First-principles data

compound & symmetry & case & functional & result & experiment \\
\hline
VAlO3 & R32 & +1% biaxial strain in the (0001) plane & DFT (PBEsol) & magnetic moment per atom 0.40 μB/atom & - \\
ordered Ge0.375Si0.625 & Cmm2 & +1.6% strain along [010], no Poisson relaxation & GFN1-xTB (tight binding) & frequency of the lowest Γ-point optical mode (negative values denote imaginary frequencies) 76.83 1/cm & - \\
zinc selenide (ZnSe) & R3m & - & DFT (PBEsol) & density 5.361 g/cc; average distance from each atom to its closest neighbor 2.439 angstrom; unit-cell parameter a 3.981 angstrom; unit-cell parameter c 48.87 angstrom; mean Se-site bond distance (CN = 4) 2.440 angstrom & ZnSe (cubic, F-43m): density = 5.26 g/cm³ \\
CdTe & P63/mmc & at 1 GPa & DFT (PBEsol) & unit-cell parameter a 4.217 angstrom; unit-cell parameter c 7.003 angstrom; density 7.389 g/cc; average distance from each atom to its closest neighbor 2.999 angstrom; mean Cd-site bond distance (CN = 8) 3.125 angstrom & CdTe (zincblende, F-43m) at ambient pressure: density = 5.87 g/cm³ \\
HfOs & Pm-3m & biaxially strained by -2% in the (111) plane & PW91 & cell volume per atom 16.9 Å3/atom & unstrained HfOs (Pm-3m): volume = 16.99 Å³/atom (diffraction) \\
YGaAl2N4 & C2/m & uniaxial strain ∥ [100]: +0.5% & DFT (PBEsol) & harmonic mean of the directional hole effective masses 0.451 mₑ; strain energy per atom 0.301 meV/atom; longitudinal stress in uniaxial tension (+) or compression (−) 2.024 GPa & - \\
tetragonal BaO2 & I4/mmm & - & DFT (PBEsol) & cell volume per atom 16.0 Å3/atom & volume = 16.33 Å³/atom (diffraction) \\
Sr2MgIrO6 & Fm-3m & - & WC & density of electronic states g(E) within roughly 0.2 eV on either side of the Fermi level 0.673 states/eV per atom & - \\
Ga3Zn & Pm-3m & - & SevenNet-l3i5 (machine-learned potential) & cell volume per atom 18.1 Å3/atom & - \\
cubic BaZrO3 & Pm-3m & -1.2% uniaxial strain along [111] & revPBE & calculated smallest valence-to-conduction band gap at the same k-point 3.263 eV & unstrained BaZrO3 (cubic perovskite, Pm-3m): smallest direct gap = 4.86 eV (UV-visible transmittance) \\
Ag5CuSn2 & Pm & - & PET-OMat-S (machine-learned potential) & formation enthalpy 0.01 eV atom⁻¹ & - \\
1T-vanadium ditelluride & - & - & PBE+D3(BJ) & magnetic moment per atom 0.24 μB/atom & - \\
Cd2SeTe & P-4m2 & -2.4% biaxial strain in the (001) plane, other dimensions held & HSE06@PBE & calculated electronic band gap 1.29 eV & - \\
Mg2Co5NiB2 & P4/mbm & - & DFT (PBE) & formation enthalpy -0.15 eV atom⁻¹ & - \\
B2 NiMn & Pm-3m & - & DFT (r2SCAN) & density of electronic states g(E) within roughly 0.2 eV on either side of the Fermi level 0.572 states/eV per atom; average Fermi velocity 4.007 10⁵ m/s; near-E_F spin polarization -44.57 %; maximum site-projected spin moment 3.665 μB & - \\
TaPtS4 & P2/m & - & PBE+D3(BJ) & unit-cell parameter a 5.489 angstrom; unit-cell edge length b 3.498 angstrom; unit-cell parameter c 5.977 angstrom; density 7.296 g/cc; average distance from each atom to its closest neighbor 2.427 angstrom; angle between the a and c axes of the conventional cell 90.47 ° & - \\